When ScRu₂GeP in I4mm, #107 (same cell size and shape as LaRu₂GeP) is calculated with DFT (r2SCAN), the nearest-neighbor distance averaged over all atoms is 2.514 Å and the mean bond length between the Sc site and its 18 nearest neighbours is 3.341 Å. When CsLuO₂ in P6₃/mmc, #194 (same cell size and shape as RbLuO₂) is calculated with PBEsol0, the theoretical lowest direct bandgap is 5.148 eV. When RbNa2H3 in Immm is calculated with DFT (PBEsol), the theoretical lowest direct bandgap is 2.971 eV. We ran vdW-DF3-opt2 on In₆Al₂P₅As₃ in Cm, #8 and found that its m_e* is 0.05 m₀. We ran DFT (LDA) on YScP in I4/mmm, #139 and found that its N(E) within ~0.4 eV of E_F is 1.121 states/eV per atom. We ran PET-OMat-S (machine-learned potential) on RbLi2Bi in R3m and found that its arithmetic mean of the Voigt and Reuss shear moduli is 5.71 GPa, its isotropic Young's modulus in the Voigt–Reuss–Hill (VRH) scheme is 15.02 GPa, its elastic stiffness coefficient c11 is 40.47 GPa, its elastic stiffness coefficient c12 is 7.43 GPa, its elastic stiffness coefficient c13 is 1.41 GPa and its elastic stiffness coefficient c33 is 25.68 GPa. When Mg₄SiGeO₈ in F4̄3m, #216 is calculated with MACE-MPA-0 (machine-learned potential), the volume per atom is 10.1 Å³ per atom. When ordered TaAs₁.₂₅P₀.₇₅ in P1, #1 is calculated with DFT (r2SCAN), the E_f is -0.60 eV per atom. We ran DFT (r2SCAN) on FrBrCl in C2/m, #12 (P = 1 GPa) and found that its static ε_r is 8.3. We ran GAM on ordered Ga₀.₂Al₀.₈As in R3m, #160 and found that its m_e* is 0.08 m₀. When WTi₄C₅ in P6̄m2, #187 is calculated with DFT (PBEsol), the wavenumber of the lowest-lying optical phonon at the Brillouin zone centre (negative if imaginary) is -28.95 cm⁻¹. When Mg₂CdZnTe₄ in Amm2, #38 is calculated with r2SCAN-L, the m_e* is 0.17 m₀. When Mg₂Cd₃SeS₄ in Cm, #8 is calculated with DFT (r2SCAN), the m_h* (harmonic average over directions) is 0.521 m₀, the arithmetic mean of the Voigt and Reuss shear moduli is 18.00 GPa, the isotropic Young's modulus in the Voigt–Reuss–Hill (VRH) scheme is 48.93 GPa, the highest zone-center phonon frequency of the computed cell is 348.2 cm⁻¹, the mixing energy relative to Mg₂Cd₃Se₅ and Mg₂Cd₃S₅ in the Cm structure is 10.03 meV atom⁻¹ and the VRH Poisson's ratio is 0.359. We ran hybrid DFT (HSE06) on cobalt phosphosulfide (CoPS) in Pmn2₁, #31 (-1% [100] uniaxial strain) and found that its maximum first-shell bond length around phosphorus is 2.222 Å and its strain averaged over the two transverse directions is 0.217 %. We ran DFT (LDA) on Na₃IF₂ in P3̄m1, #164 and found that its elastic stiffness coefficient c33 is 34.90 GPa, its elastic stiffness coefficient c44 is 25.18 GPa, its VRH Poisson's ratio is 0.284, its aggregate compressional wave velocity V_P is 3.947 km s⁻¹, its polycrystalline transverse sound velocity is 2.166 km s⁻¹ and its Debye temperature from elastic constants is 278.1 K. We ran DFT (r2SCAN) on In3GaN4 in Pm and found that its mean bond length between the N site and its 4 nearest neighbours is 2.113 Å. We ran DFT (PBEsol) on BaMg₂Ag₂ in I4/mmm, #139 and found that its E_f is -0.22 eV per atom. We ran SCAN on Sc₃GeO in Pm3̄m, #221 (same cell size and shape as Sc₃SnO) and found that its N(E) within ~0.2 eV of E_F is 0.993 states/eV per atom. When AlScGa in P6₃/mmc, #194 (same cell size and shape as MgScGa) is calculated with DFT (LDA), the N(E) within ~0.2 eV of E_F is 0.652 states/eV per atom. When Ba₄Hf₃SnO₁₂ in P4/mmm, #123 is calculated with M06-2X, the theoretical lowest direct bandgap is 8.606 eV. As measured, TiS2 (C2/m) has a volume of 39.12 Å³/atom (diffraction). When cubic titanium disulfide in Fd3̄m, #227 is calculated with DFT (LDA), the volume per atom is 17.9 Å³ per atom. We ran Stillinger-Weber (force field) on Hg₂Zn₃SSe₄ in R3m, #160 (under biaxial strain of +2.4% in the (112̄0) plane) and found that its strain energy per atom is 9.139 meV atom⁻¹ and its half-trace of the in-plane stress tensor (compression negative) is 2.466 GPa. When Cu₂HgBrCl₂I in P1, #1 (under biaxial strain of +1.6% in the (001) plane) is calculated with hybrid DFT (HSE06), the maximum first-shell bond length around chlorine is 2.350 Å and the ε_⊥ (normal to the (001) plane) is -2.029 %. We ran AM05 on HgMg3Se3Te in P3m1 and found that its m_h* (harmonic average over directions) is 0.224 m₀. We ran PET-MAD-S 1.6 (machine-learned potential) on Be2Zn3Se5 in R3m and found that its E_f is -0.86 eV per atom. When HfSnO₄ in Cmmm, #65 (P = 3 GPa) is calculated with PET-MAD-S 1.6 (machine-learned potential), the volume per atom is 12.2 Å³ per atom. When Rb₂Au₂HfS₄ in C222, #21 is calculated with AM05, the theoretical bandgap energy is 0.96 eV. We ran DFT (r2SCAN) on Cu₂Al₂SeSTe₂ in C2, #5 (+1.5% [010] uniaxial strain) (remark: doubtful) and found that its mean clamped-ion dielectric constant is 7.607 and its polarization-averaged long-wavelength refractive index is 2.758. We ran OFR2 on Rh₂PtCoAl₄ in R3̄m, #166 and found that its volume per atom is 13.1 Å³ per atom. We ran DFT (r2SCAN) on Tl₂FBr in R3̄m, #166 and found that its E_f is -1.43 eV per atom. When Rb₂In₄IClBr₄ in Cmmm, #65 is calculated with r2SCAN+SOC, the theoretical bandgap energy is 2.06 eV. When KMgAgTe2 in I-4m2 is calculated with TASK, the m_e* is 0.27 m₀.